Ruddlesden-Popper Sr2TiO4 (I4/mmm), +1.5% shear strain between [100] and [001]; DFT (PBEsol); static permittivity 63.2; vs expt.: unstrained Sr2TiO4 (I4/mmm): static permittivity = 42 (polycrystal, microwave dielectric measurement)
Sn3Si5GeC3 (Cm); PET-OMAD-S (machine-learned potential) (remark: without LO-TO splitting); top optical phonon 719 cm-1
Mg2CdZnS4 (I-42m); PET-OMAD-S (machine-learned potential); elastic constant C44 27.84 GPa; highest zone-centre vibration of the computed cell 344.7 cm⁻¹; Poisson's ratio (Hill average) 0.354; longitudinal speed of sound in a polycrystal 5.151 km/s; transverse speed of sound in a polycrystal 2.449 km/s; elastic Debye temperature 292.0 K
RaBaSe2 (R-3m); DFT (PBEsol); shear modulus (Hill average) 21.41 GPa; Young's modulus (Hill average) 54.25 GPa; elastic constant C11 65.50 GPa; elastic constant C12 21.28 GPa; elastic constant C13 29.30 GPa